DFT results

- HfSi5C6 in P3m1: SevenNet-0 (machine-learned potential) GH 79.72 GPa, polycrystalline Young's modulus (Hill) 211.9 GPa, elastic constant C11 360.4 GPa, elastic constant C12 144.0 GPa, elastic constant C13 113.8 GPa, elastic constant C33 396.6 GPa
- tetragonal scheelite BiVO4 in I41/a, +1.5% uniaxial strain along [110]: SevenNet-l3i5 (machine-learned potential) average volume per atom 13 Å^3/atom; vs lab value: unstrained BiVO4 (Pbcn): volume 13.51 Å³/atom (diffraction)
- Sr3HfTi2O9 in Cmmm: PBE theoretical direct band gap 2.547 eV
- Cu2NiAg in F-43m: PBEsol electronic density of states near the Fermi level (within about 0.2 eV) 0.470 states/eV per atom, mean Fermi velocity ⟨vF⟩ 5.681 10⁵ m/s
- Sc3BSn in Pm-3m, lattice parameters set to Sc3BPb values: PET-OMAD-S (machine-learned potential) aggregate compressional wave velocity VP 6.138 km s⁻¹, vt (polycrystal) 3.866 km s⁻¹, θD from elastic constants 468.1 K
- Ga2AlN2As in P3m1: PBE formation enthalpy -0.3 eV/atom
- Mn3GaN in Pm-3m: rSCAN electronic density of states near the Fermi level (within about 0.2 eV) 0.638 states/eV per atom, spin polarisation of the electronic states near the Fermi level -20.88 %, maximum local spin moment 3.480 μB; vs lab value: ordered moment 2.34 μB (cubic, for Mn, 4.2 K)
- MoAl in Cmmm: PBEsol average volume per atom 15 Å^3/atom
- TiSi2C3 in P3m1, (0001)-plane biaxial strain: -4.5%, cell clamped out of plane: PBE0 theoretical direct band gap 2.564 eV
- MnGaGe in P4/nmm, +1% biaxial strain in the (100) plane, other dimensions held: PET-OMat-S (machine-learned potential) total energy per atom referenced to zero strain 2.108 meV/atom, average in-plane stress (σxx + σyy)/2 (tensile > 0) 2.203 GPa
- ordered W0.5Mo0.5SSe in P3m1, ε_biax = +0.75% in the (0001) plane: vdW-DF-C09 mh* (harmonic average over directions) 0.731 m₀
- In3Ga4P2As5 in R3m: r2SCAN formation enthalpy -0.4 eV/atom
- HgBa2Ca2Cu3O8 in P4/mmm: PBEsol electronic density of states near the Fermi level (within about 0.4 eV) 0.153 states/eV per atom
- wurtzite GaN in P63mc, +3.6% biaxial strain in the (0001) plane, other dimensions held: revPBE theoretical energy band gap 1.3 eV; vs lab value: unstrained GaN (P63mc): band gap 3.39 eV (300 K)
- Na2TaNbO6 in P4/mmm: MACE-MPA-0 (machine-learned potential) GH 99.60 GPa, polycrystalline Young's modulus (Hill) 252.8 GPa, total energy with respect to the Pm structure 5.52 meV/atom, ν_VRH 0.269, aggregate compressional wave velocity VP 7.633 km s⁻¹, vt (polycrystal) 4.289 km s⁻¹
- In7P4As3 in Cm, ε_biax = +1.2% in the (001) plane: PBEsol lattice parameter a 18.56 Å, lattice constant b 4.266 Å, cell length c 10.26 Å, crystal density 5.093 g cm⁻³, average nearest-neighbour interatomic distance 2.571 Å, smallest first-neighbour distance of phosphorus 2.551 Å
- CsLiMoSe4 in F-43m: r2SCAN0 theoretical energy band gap 2.6 eV
- Se in Pbam: PBEsol electronic density of states near the Fermi level (within about 0.2 eV) 0.492 states/eV per atom
- delta-TiN, ε_biax = +1.6% in the (111) plane: PBEsol electronic density of states near the Fermi level (within about 0.2 eV) 0.417 states/eV per atom, mean Fermi velocity ⟨vF⟩ 7.058 10⁵ m/s, total energy per atom referenced to zero strain 8.177 meV/atom, average in-plane stress (σxx + σyy)/2 (tensile > 0) 8.838 GPa
- Ag2ZrWS6 in R3: MACE-MPA-0 (machine-learned potential) formation enthalpy -0.5 eV/atom
- Zr3HfO8 in R-3m: PBEsol lattice parameter a 3.575 Å, cell length c 35.02 Å, crystal density 7.456 g cm⁻³, average nearest-neighbour interatomic distance 2.183 Å
- Cs6OCl4 in R-3c, on the lattice of Cs6OBr4: HSE06@PBE theoretical energy band gap 3.5 eV
- Co3Ni3PdZn in P4mm, -1% biaxial strain in the (110) plane: CHGNet 0.3.0 (machine-learned potential) average volume per atom 12 Å^3/atom
- TiCoNiGa in P4mm: r2SCAN electronic density of states near the Fermi level (within about 0.2 eV) 0.424 states/eV per atom, mean Fermi velocity ⟨vF⟩ 4.012 10⁵ m/s, spin polarisation of the electronic states near the Fermi level 26.81 %, maximum local spin moment 1.297 μB